half-Heusler LiZnAs (space group F-43m), at 8 GPa / PBEsol+U / cell volume per atom 15 Å³ per atom
Nb2InC MAX phase / DFT-r2SCAN / cell volume per atom 16 Å³ per atom
Cr (space group Im-3m), at a pressure of 6 GPa / DFT-r2SCAN / cell volume per atom 11 Å³ per atom [lab value: Cr (Im-3m) at ambient pressure: volume 11.99 Å³/atom (diffraction)]
HfTaNbC3 (space group I4mm) / DFT-PBE / cell volume per atom 12 Å³ per atom
V (space group Im-3m) / MEAM (force field) / cell volume per atom 14 Å³ per atom [lab value: volume 13.78 Å³/atom (diffraction)]
cubic CsCdBr3 / DFT-r2SCAN / cell volume per atom 34 Å³ per atom [lab value: volume 30.28 Å³/atom (diffraction)]
reidite (ZrSiO4) (space group I4_1/a) / DFT-PBEsol / cell volume per atom 10 Å³ per atom [lab value: volume 9.81 Å³/atom (diffraction)]
Zn2SSe (space group P3m1) / DFT-PBEsol / cell volume per atom 21 Å³ per atom
YPt2Sn (space group Fm-3m) / LAK / cell volume per atom 20 Å³ per atom
Mg2TeSe (space group Cm) / PET-OMAD-S (machine-learned potential) / cell volume per atom 30 Å³ per atom
RuCuNb2 (space group P4/mmm) / DFT-PBEsol / cell volume per atom 15 Å³ per atom
TiMoN2 (space group P6_3/mmc) / r2SCAN+SOC / cell volume per atom 10 Å³ per atom
C15 CaPt2 (space group Fd-3m) / DFT-PBE / cell volume per atom 19 Å³ per atom
NaLi2Sb (space group Fm-3m) / DFT-r2SCAN / cell volume per atom 20 Å³ per atom
calcite CaCO3 (space group R-3c), at 20 GPa / PET-OMat-S (machine-learned potential) / cell volume per atom 10 Å³ per atom [lab value: CaCO3 (R-3c) at ambient pressure: volume 12.20 Å³/atom (diffraction)]
fluorite-type PtAl2, at a pressure of 1.5 GPa / AM05 / cell volume per atom 17 Å³ per atom [lab value: PtAl2 (Fm-3m) at ambient pressure: volume 17.20 Å³/atom (diffraction)]
CsZnCl3 (space group Pm-3m) / DFT-r2SCAN / cell volume per atom 25 Å³ per atom
LiF / LAK / cell volume per atom 8 Å³ per atom [lab value: volume 8.17 Å³/atom (diffraction)]
zincblende BP, at a pressure of 5 GPa / DFT-PBEsol / cell volume per atom 11 Å³ per atom [lab value: BP (F-43m) at ambient pressure: volume 11.68 Å³/atom (diffraction)]
CoAgAl2 (space group Fm-3m) / PET-OMat-S (machine-learned potential) / cell volume per atom 14 Å³ per atom
MgPd3 (space group I4/mmm) / DFT-r2SCAN / cell volume per atom 15 Å³ per atom
2H-Ge / revTPSS / cell volume per atom 23 Å³ per atom [lab value: Ge (Fd-3m): volume 22.63 Å³/atom (diffraction)]
TiTa2N3 (space group P-6m2) / MACE-MPA-0 (machine-learned potential) / cell volume per atom 11 Å³ per atom
CuAl2-type Ta2Ni (space group I4/mcm) / MACE-MPA-0 (machine-learned potential) / cell volume per atom 16 Å³ per atom [lab value: volume 15.69 Å³/atom (diffraction)]